Calculated properties

Calculations on chalcopyrite magnesium germanium phosphide with hybrid DFT (HSE06) yield a computed energy gap of 2.1 eV. In experiments on MgGeP2 (sphalerite, F-43m), the band gap is 2.0 eV.
With DFT (r2SCAN), we obtain for Be3SiB2 (P-4m2) an enthalpy of formation of 0.0 eV atom⁻¹.
With r2SCAN+rVV10, from the Fermi surface, we obtain for Pa2CoSb4 (P-4m2) a direction-averaged plasma frequency of 3.52 eV.
Calculations on Lu2TeO6 (Aea2) with hybrid DFT (HSE06) yield a magnetization M of 0.0 μB per atom.
With DFT (r2SCAN), we obtain for Rb2TaSbO6 (C2/m) a V/N of 17 Å3/atom.
Calculations on NbO2Cl (Pnma) with r2SCAN+rVV10 yield an enthalpy of formation of -2.5 eV atom⁻¹.
With r2SCAN+rVV10, we obtain for LiOH·2H2O (P4mm) a computed direct gap Eg^dir of 5.11 eV.
Calculations on NiGe2 (nickel digermanide) (Fm-3m) with DFT (r2SCAN) yield a theoretical density of 7.39 g cm⁻³, a decomposition energy ΔEd (compound minus competing phases) of 63 meV atom⁻¹, a cohesive energy (E_coh) of 4.25 eV atom⁻¹ and a D(EF) of 0.34 per eV per atom.
With r2SCAN+rVV10, we obtain for K2LiCuTe2 (P-6m2) an enthalpy of formation of -0.9 eV atom⁻¹.
With r2SCAN+D4, we obtain for ZrH2B2O4 (P-4m2) a magnetization M of 0.0 μB per atom.
With hybrid DFT (HSE06), we obtain for Y3AlO6 (Cmc21) a computed direct gap Eg^dir of 6.25 eV, a theoretical density of 4.98 g cm⁻³ and a decomposition energy ΔEd (compound minus competing phases) of 18 meV atom⁻¹.
Calculations on Zr2CrPd3 (P-3m1) with DFT-PBE yield an enthalpy of formation of -0.5 eV atom⁻¹.
With DFT (r2SCAN), we obtain for CsAgHfF6 (P3m1) a magnetization M of 0.0 μB per atom.
Calculations on Li2CrO3 (C2/c) (gap: own, wavelength: 589, thickness: 500) with r2SCAN+U yield a computed absorption onset offset E_onset − Eg of 0.39 eV, a computed Kane energy at the minimum direct band gap of 0.00 eV, a refractive index at 589 nm of 2.24 and a birefringence (λ = 589 nm) of 0.384.
Calculations on LiBeBN2 (Cmme) with r2SCAN+rVV10 yield a magnetization M of 0.0 μB per atom.
With r2SCAN+rVV10, we obtain for KTlI2 (Amm2) a theoretical density of 5.27 g cm⁻³, a decomposition energy ΔEd (compound minus competing phases) of 17 meV atom⁻¹ and a cohesive energy (E_coh) of 2.74 eV atom⁻¹.
With r2SCAN+rVV10, we obtain for beta-CeZnPO a computed energy gap of 0.5 eV.
Calculations on Cs2HfF6 (cesium hexafluorohafnate) (Fm-3m) (gap: HSE06) with the Bethe-Salpeter equation (on r2SCAN's bands) yield a S1 exciton binding energy (BSE) of 3.431 eV, an energy offset ΔE of the lowest optically bright exciton from the lowest singlet state of 91 meV, a splitting between the lowest singlet and the first non-dark singlet of 91 meV, a total oscillator strength of the lowest bright exciton of 0.63 per nm³, a first bright exciton's oscillator strength in its most strongly absorbed polarisation of 0.6 per nm³ and a ΔEST of 357.4 meV.
With DFT (r2SCAN), we obtain for LaRh2Te2 (I4/mmm) a V/N of 23 Å3/atom.
Calculations on Cd(OH)2 (cadmium(II) hydroxide) (Pna21) with r2SCAN+D4 yield a V/N of 10 Å3/atom. In experiments on Cd(OH)2 (Cm), the volume is 9.85 Å³/atom (diffraction).
Calculations on BaRu(CN)2 (P21/m) with DFT (r2SCAN) (remark: the magnetic order is undecided) yield a magnetization M of 0.1 μB per atom.
Calculations on NiPt5Cu4 (P42) with DFT-PBE yield a V/N of 14 Å3/atom.
Calculations on CsOH (cesium hydroxide) (Cmc21) with DFT-PBE yield a V/N of 20 Å3/atom.
Calculations on Na5LiO3 (P2/c) with DFT-PBE yield an enthalpy of formation of -1.3 eV atom⁻¹.
Calculations on KHgP (P63/mmc) with HSEsol yield a theoretical density of 5.56 g cm⁻³.
With DFT (r2SCAN), we obtain for K3Os2Ta2O13 (I4/mmm) a V/N of 12 Å3/atom.
With DFT (r2SCAN), we obtain for RbCrH3 (P63/mmc) a V/N of 17 Å3/atom.
With DFT-PBE, we obtain for BaMg2Ag2 (I4/mmm) a theoretical density of 4.78 g cm⁻³, a decomposition energy ΔEd (compound minus competing phases) of 43 meV atom⁻¹, a cohesive energy (E_coh) of 2.17 eV atom⁻¹ and a D(EF) of 0.48 per eV per atom.
With DFT (r2SCAN), we obtain for Li2Ba2Ir2O9 (C2) a theoretical density of 7.05 g cm⁻³, a decomposition energy ΔEd (compound minus competing phases) of 85 meV atom⁻¹ and a cohesive energy (E_coh) of 4.84 eV atom⁻¹.
Calculations on URuGa (P-62m) with DFT (r2SCAN) yield an enthalpy of formation of -0.5 eV atom⁻¹.
With DFT-PBE, we obtain for rutile stannic oxide (P42/mnm) a modulus of rigidity (G) of 84.5 GPa and an E of 218 GPa. Measurements on SnO2 (P42/mnm) find a shear modulus of 101 GPa (single crystal, Voigt-Reuss-Hill average of ultrasonic elastic constants) and a Young's modulus of 263 GPa (298 K).
With DFT (r2SCAN), we obtain for Ta4RuC3 (P-6m2) a theoretical density of 14.23 g cm⁻³, a cohesive energy (E_coh) of 8.17 eV atom⁻¹ and a D(EF) of 0.397 per eV per atom.